crystal; symmetry; system; method; remark; result; observed
LiTi2O4; I41/amd; neutral Ti vacancy, 28-atom cell, from the pure elements; LDA; doubtful: it includes the strain energy of another functional's geometry; defect formation enthalpy ΔHf 4.22 eV; -
Th3Ge2; P4/mbm, tetragonal; (101) facet, slab thickness = 3.6 Å; r2SCAN; -; "mean NN distance 2.914 angstrom; distance between the top and bottom atomic planes of the slab 3.011 angstrom; shortest interatomic contact 2.869 angstrom"; -
Bi2SO5; Aem2, orthorhombic; -; HSE06@PBE; -; "calculated largest energy gap near the Fermi level 3.908 eV; calculated energy of the lowest unoccupied state relative to the highest occupied state 3.908 eV"; -
orthorhombic tridymite (SiO2); C2221, orthorhombic; (110) facet, slab thickness = 13.0 Å; HSE06@PBE; -; calculated band gap Eg 3.68 eV; bulk SiO2 (phase not stated): band gap = 9.1 eV (298 K)
Al2PAs; R3m; -; PW91; -; calculated minimum direct band gap 2.223 eV; -
Co3Ge2; P-6m2, hexagonal; (11-20) facet, slab thickness = 7.9 Å; PBE; -; "mean NN distance 2.359 angstrom; distance between the top and bottom atomic planes of the slab 6.200 angstrom; shortest interatomic contact 2.243 angstrom"; -
Si3H; -; ultrathin sheet; HSE06; -; calculated minimum direct band gap 2.629 eV; -
half-Heusler NiMnSb; F-43m; -; LDA; -; "electronic density of states near the Fermi level (within about 0.2 eV) 0.242 states/eV per atom; average Fermi velocity 8.126 10⁵ m/s; DOS spin polarization near EF 96.74 %; maximum atom-resolved spin moment 3.898 Bohr magnetons"; ordered moment = 3.85 μB (half-Heusler, for Mn, spin moment only, XMCD sum rules)
NbTiGe4; F222, orthorhombic; (110) facet, slab thickness = 4.3 Å; LDA; -; electronic density of states near the Fermi level (within about 0.2 eV) 0.555 states/eV per atom; -
ilmenite TiCoO3; -; -; PBEsol+U; -; maximum atom-resolved spin moment 2.634 Bohr magnetons; ordered moment = 3.08 μB (ilmenite, for Co, 1.5 K, neutron powder diffraction)
CuAuZr2Hf2; C2/m, monoclinic; -; PET-MAD-S 1.6 (machine-learned potential); -; K0 106 GPa; -
Hf2ZrS6; C2/m; -; HSE06@PBE; -; calculated band gap Eg 1.67 eV; -
Al5BP6; Cm, monoclinic; neutral H interstitial, 36 atoms per supercell; SCAN; -; "total spin moment ms of the cell 1 Bohr magnetons; maximum atom-resolved spin moment 0.278 Bohr magnetons"; -
ZnSiN2; P3m1, trigonal; (11-20) facet, slab thickness = 9.1 Å; PBEsol+D3(BJ); doubtful: it includes the strain energy of another functional's geometry; E_surf 1.71 J m-2; -
rock salt KH; -; (110) facet, slab thickness = 11.9 Å; HSE06; -; conduction band minimum below the vacuum level 0.84 eV; -
MnCsSb; P4/nmm, tetragonal; neutral Mn interstitial, 24 atoms per supercell; r2SCAN; -; "total spin moment ms of the cell 3.008 Bohr magnetons; maximum atom-resolved spin moment 4.155 Bohr magnetons"; -
NiSe; P4/nmm, tetragonal; ultrathin sheet, 3-layer; LDA; -; electronic density of states near the Fermi level (within about 0.2 eV) 1.274 states/eV per atom; -
TiZrHfN3; I4mm, tetragonal; neutral Zr vacancy defect, 30-atom cell, μi = μi(pure element); PBE; -; defect formation enthalpy ΔHf 2.64 eV; -
ScLaSi; I4/mmm, tetragonal; (100) facet, slab thickness = 4.3 Å; PBE; -; electronic density of states near the Fermi level (within about 0.2 eV) 1.267 states/eV per atom; -
SnSi2CGe2; Cm, monoclinic; -; PET-OMAD-S (machine-learned potential); -; "Hill shear modulus 47.02 GPa; E_Hill 119.7 GPa; Poisson's ratio (Voigt–Reuss–Hill average) 0.272; theoretical Vickers hardness (Hv, empirical model) 7.101 GPa"; -
AlIn2Sb3; I-4m2, tetragonal; Te on the Sb site (next to 4 In), 1 in every 15 substituted; r2SCAN; -; "cell length a 4.558 angstrom; lattice parameter c 19.46 angstrom; ⟨d⟩ from the doped site to its 4 NNs 2.937 angstrom; atomic volume change ΔΩ/Ω0 1.642 %"; -
NbP; I41md, tetragonal; (110) facet, slab thickness = 10.6 Å; r2SCAN; -; electron work function 3.83 eV; -
TiZrN2; P4/mmm; (110) surface, 4.4 Å film; optB88-vdW; doubtful: it includes the strain energy of another functional's geometry; E_surf 1.58 J m-2; -
ordered In0.75Al0.25P; P-4m2, tetragonal; neutral O interstitial, 32-atom cell, μi = μi(pure element); PBEsol; doubtful; defect formation enthalpy ΔHf -2.24 eV; -
GaIn5Se6; Cm, monoclinic; ultrathin sheet, 1-layer-thick film; rVV10; doubtful; ionization potential 5.99 eV; -
In5PAs4; Cm; neutral In vacancy (site 1 of 5), 30-atom cell, from the pure elements; PBEsol; doubtful; defect formation enthalpy ΔHf 3.20 eV; -
Ca3GeN; Pm-3m; -; r2SCAN; -; volume 22.0 Å³/atom; volume = 21.53 Å³/atom (diffraction)
zinc-blende InSb; F-43m; -; rev-vdW-DF2; -; calculated band gap Eg 0.00 eV; band gap = 0.17 eV (ZnS type, 298 K)
HfZr2CN2; Cmcm; -; PET-MAD-S 1.6 (machine-learned potential); -; volume 12.3 Å³/atom; -
GeSi2; C2/m; (100) surface, 11.7 Å film, hydrogen-capped; PBE0@PBE; -; calculated band gap Eg 2.24 eV; -
1T-HfS2; -; Ti on the Hf site, 1 in every 9 substituted; PBE+D3(BJ); -; "cell length a 3.583 angstrom; lattice parameter c 5.737 angstrom; ⟨d⟩ from the doped site to its 6 NNs 2.453 angstrom; atomic volume change ΔΩ/Ω0 -1.786 %"; -
Ga2NAs; R3m, rhombohedral; (11-20) facet, slab thickness = 5.4 Å; PBEsol; -; conduction band minimum below the vacuum level 4.61 eV; -